Simulation summary

| Compound | Symmetry | Case | Functional | Remark | Result | measured |
|---|---|---|---|---|---|---|
| rhombohedral W2Co3Ni3 | R32, #155 | +2.25% (0001) biaxial strain | r2SCAN | - | near-Fermi-level density of states (DOS, window half-width ≈ 0.2 eV) 0.718 states/eV per atom; total energy per atom referenced to zero strain 15.67 meV atom⁻¹; avg. in-plane stress (+ = tension) 9.416 GPa | - |
| tetragonal elemental iodine | I4/mmm, #139 | at 4 GPa | r2SCAN | - | computed energy gap 0.0 eV | I (phase not stated) at ambient pressure: band gap = 1.3 eV (approximate) |
| orthorhombic perovskite potassium metaniobate | - | strained +4.5% in shear between [001] and [100] | WC | doubtful | directional harmonic mean hole mass ⟨1/mh*⟩⁻¹ 1.614 m_0 | - |
| K2S5 | C2/m | - | r2SCAN | - | S-site bond distance averaged over the first neighbor shell 2.548 angstrom | - |
| α-NiMoO4 | C2/m | +2.4% biaxial strain in the (100) plane | PBEsol | - | net magnetization 0.3 μ_B/atom | - |
| tetragonal UNiP2 | P4/nmm, #129 | - | BEEF-vdW | doubtful | average volume per atom 16 Å^3/atom | - |
| tetragonal Ag2FeCuP2O8 | P-4, #81 | uniaxially strained by +3% along [001] | optPBE-vdW | - | maximum spin magnetic moment on a single atom 3.695 μB | - |
| tetragonal ZrMoN2 | P4/mmm, #123 | - | PBEsol+DMFT | - | largest long-lived d-shell local moment in the paramagnetic state 0.361 μB; maximum instantaneous local moment of a d shell 1.701 μB; mass enhancement m*/m 1.290 | - |
| hexagonal Nb2V3N5 | P-6m2, #187 | - | SevenNet-l3i5 (machine-learned potential) | - | average volume per atom 10 Å^3/atom | - |
| TaMo2W3Al2 | C2 | -1% biaxial strain in the (001) plane | PET-OMat-S (machine-learned potential) | - | total energy per atom referenced to zero strain 4.682 meV atom⁻¹; avg. in-plane stress (+ = tension) -4.821 GPa | - |
| tetragonal La2CoIr3B4C2 | P-4m2, #115 | - | MACE-MPA-0 (machine-learned potential) | - | average volume per atom 13 Å^3/atom | - |
| hexagonal RhCo6Pt | P-6m2, #187 | - | PET-OMat-S (machine-learned potential) | - | formation enthalpy 0.0 eV/atom | - |
| hcp nickel | P6_3/mmc, #194 | -3% (10-10) biaxial strain | PBEsol | - | min. optical phonon freq. at Γ (imag. as negative) 154.7 1/cm | - |
| rhombohedral Ti2BiAs | R-3m, #166 | - | SCAN+rVV10 | - | near-Fermi-level density of states (DOS, window half-width ≈ 0.2 eV) 0.616 states/eV per atom; mean Fermi velocity ⟨vF⟩ 2.762 10⁵ m/s | - |
| orthorhombic WMo11 | Immm, #71 | strained +5.4% in shear between [001] and [010] | PBEsol | - | computed energy gap 0.0 eV | - |
| orthorhombic Ti6CrSb2 | Amm2, #38 | uniaxially strained by -1% along [001] | MACE-MPA-0 (machine-learned potential) | doubtful: it relaxed to a cell whose proportions differ from the given one's by over 8% | average volume per atom 18 Å^3/atom | - |
| Hf3InP | Cmcm | +1.6% uniaxial strain along [010] | MACE-MPA-0 (machine-learned potential) | - | average volume per atom 21 Å^3/atom | - |
| tetragonal SnCl2F | I4/mmm, #139 | at 2 GPa | PBEsol+D3(BJ) | - | electron band mass 0.22 m_0 | - |
| orthorhombic WNiGa | Cmmm, #65 | - | PBEsol | - | average volume per atom 13 Å^3/atom | - |
| tetragonal NbRu5Ge4 | P4/mmm, #123 | - | optB88-vdW | doubtful: it includes the strain energy of another functional's geometry | formation enthalpy -0.1 eV/atom | - |
| HgMoF6 | P63/mmc | - | rev-vdW-DF2 | - | formation enthalpy -2.2 eV/atom | - |
| PbLa2Se3 | P-3m1 | - | BLYP | - | average volume per atom 32 Å^3/atom | - |
| CdZn5S5Se | P3m1 | - | PET-OMAD-S (machine-learned potential) | - | formation enthalpy -0.8 eV/atom | - |
| monoclinic Zn2Ge3 | C2/m, #12 | in the unit cell of Mg2Ge3 | optB86b-vdW | - | computed energy gap 0.0 eV | - |
| trigonal NaCrSe2 | P-3m1, #164 | - | PET-OMat-S (machine-learned potential) | - | min. optical phonon freq. at Γ (imag. as negative) 113.2 1/cm | - |
| C38H52N2Se2 | P-1 | - | HSE06+D3 | - | average volume per atom 9 Å^3/atom | - |
| tetragonal CdHgZn2S4 | I-42m, #121 | - | PBEsol | - | formation enthalpy -0.6 eV/atom | - |
| trigonal AuCuIn2Sn4 | P3m1, #156 | - | PET-MAD-S 1.6 (machine-learned potential) | - | average volume per atom 25 Å^3/atom | - |
| hexagonal Ni7AuIn4 | P-6m2, #187 | - | r2SCAN+rVV10 | - | near-Fermi-level density of states (DOS, window half-width ≈ 0.4 eV) 0.707 states/eV per atom | - |
| tetragonal Zr8CuNiGa2 | P422, #89 | - | MACE-MPA-0 (machine-learned potential) | doubtful: the cell is unstable against strain in DFT | elastic tensor component C44 39.15 GPa; ν (Hill average) 0.363; longitudinal sound speed in the polycrystalline material 4.524 km/s; aggregate shear-wave velocity VS 2.096 km/s; Debye temperature from elastic constants 260.2 K | - |
| NiAs-type PtSn | P6_3/mmc, #194 | +2.25% (11-20) biaxial strain | BLYP | - | near-Fermi-level density of states (DOS, window half-width ≈ 0.2 eV) 0.423 states/eV per atom; mean Fermi velocity ⟨vF⟩ 8.552 10⁵ m/s | - |
| rhombohedral C5N4 | R3c, #161 | - | r2SCAN+D3(BJ) | - | a 8.709 angstrom; c 11.35 angstrom; mass density 1.551 g/cm3; mean NN distance 1.189 angstrom | a = 9.062, c = 11.625 Å |